Simulation summary

CoAuCl3 (#36), on the lattice of AgCoCl3 by r2SCAN+D3(BJ) -> hole conductivity effective mass (directional harmonic mean) 3.612 m0, maximum site-projected spin moment 2.556 μB
PbSiO3 (lead(II) metasilicate) (#221) by PBEsol -> hole conductivity effective mass (directional harmonic mean) 0.461 m0
CrLiNaO4 (#82) by r²SCAN (remark: doubtful) -> hole conductivity effective mass (directional harmonic mean) 7.483 m0
C10H12As2O4 (#2) by LDA (remark: doubtful) -> hole conductivity effective mass (directional harmonic mean) 3.655 m0
Cd3Zn3S4Se2 (C2/m) by r²SCAN -> hole conductivity effective mass (directional harmonic mean) 0.459 m0
InBN2 (#156), on the lattice of GaBN2 by PBEsol -> hole conductivity effective mass (directional harmonic mean) 0.643 m0
KCdGeO3F (P-6m2) by r²SCAN (remark: doubtful) -> hole conductivity effective mass (directional harmonic mean) 3.280 m0
Au2KPSe4 (#23) by MGGAC -> hole conductivity effective mass (directional harmonic mean) 0.542 m0
rhombohedral perovskite potassium metaniobate, -4.5% biaxial strain in the (11-20) plane, other dimensions held by r²SCAN (remark: doubtful) -> hole conductivity effective mass (directional harmonic mean) 1.438 m0
PbCdMg3SeTe4 (#8) by LDA -> hole conductivity effective mass (directional harmonic mean) 1.354 m0
Mg3WN4 (C2/m) by PBEsol -> hole conductivity effective mass (directional harmonic mean) 0.723 m0
AuLi3I4 (#38), on the lattice of Li3AgI4 by r²SCAN -> hole conductivity effective mass (directional harmonic mean) 0.747 m0
α-V2O5 (Pmmn), +4.5% shear strain between [001] and [010] by LDA -> hole conductivity effective mass (directional harmonic mean) 2.482 m0
Ag2SiS3 (P21/c), +3% uniaxial strain along [010], other dimensions held by PBEsol -> hole conductivity effective mass (directional harmonic mean) 1.828 m0, E_strained − E_unstrained 3.808 meV atom⁻¹, stress along the uniaxial loading direction (positive for tension) 1.987 GPa
PbZrSr2O6 (#146) by HLE17 -> hole conductivity effective mass (directional harmonic mean) 2.365 m0
BiMn2Na3O6 (#5), +0.75% biaxial strain in the (001) plane by r²SCAN (remark: doubtful) -> hole conductivity effective mass (directional harmonic mean) 1.938 m0
orthorhombic stannous selenide (#62) by vdW-DF-C09 -> hole conductivity effective mass (directional harmonic mean) 0.311 m0; vs lab value: hole mass = 0.35 m_e (photoemission)
BeCdHgSe3 (Cm) by r²SCAN -> hole conductivity effective mass (directional harmonic mean) 0.246 m0, shear modulus (VRH average) 21.95 GPa, isotropic Young's modulus in the Voigt–Reuss–Hill (VRH) scheme 58.49 GPa, VRH Poisson's ratio 0.332, longitudinal sound velocity v_l (polycrystalline) 3.727 km/s
ScLaAl2O6 (P-3m1) by r²SCAN -> hole conductivity effective mass (directional harmonic mean) 1.720 m0
Al4CO4 (Cmc21), +1% uniaxial strain along [001] by r2SCAN+D4 (remark: doubtful) -> hole conductivity effective mass (directional harmonic mean) 5.227 m0
ZnMgO2 (#8), +1.6% biaxial strain in the (001) plane by PBEsol+D3 -> hole conductivity effective mass (directional harmonic mean) 0.871 m0
AlGaSe2 (#187) by LDA -> hole conductivity effective mass (directional harmonic mean) 0.280 m0
BaNb2O6 (Pmma), +1.6% biaxial strain in the (010) plane, other dimensions held by PBEsol (remark: doubtful) -> hole conductivity effective mass (directional harmonic mean) 2.108 m0
HfP2O6F2 (#164) by r²SCAN (remark: doubtful) -> hole conductivity effective mass (directional harmonic mean) 2.144 m0
γ-selenious anhydride (#26), +1.8% shear strain between [001] and [100] by r2SCAN+D3(BJ) -> hole conductivity effective mass (directional harmonic mean) 2.713 m0, E_strained − E_unstrained 0.184 meV atom⁻¹, shear stress τ 0.199 GPa
ZnCd6MgS8 (#111), at 2 GPa by GLLB-SC -> hole conductivity effective mass (directional harmonic mean) 0.464 m0
PbGaAlBr6 (#146) by r2SCAN+D3(BJ) -> hole conductivity effective mass (directional harmonic mean) 1.183 m0
Sn3CdPb2S6 (#12) by PBEsol (remark: doubtful: the gap is so narrow that the bands may be inverted) -> hole conductivity effective mass (directional harmonic mean) 0.149 m0
Ga2CS (#115) by PBEsol -> hole conductivity effective mass (directional harmonic mean) 0.315 m0, shear modulus (VRH average) 66.36 GPa, isotropic Young's modulus in the Voigt–Reuss–Hill (VRH) scheme 166.6 GPa, second-order elastic constant C11 235.9 GPa, second-order elastic constant C12 27.83 GPa
C6H12N3OP (#160), at 2 GPa by r²SCAN -> hole conductivity effective mass (directional harmonic mean) 1.841 m0
C18H12N4 (#2), at 1 GPa by HISS (remark: doubtful) -> hole conductivity effective mass (directional harmonic mean) 0.685 m0
CI3F (Pnma), at 4.5 GPa by LDA (remark: doubtful) -> hole conductivity effective mass (directional harmonic mean) 0.860 m0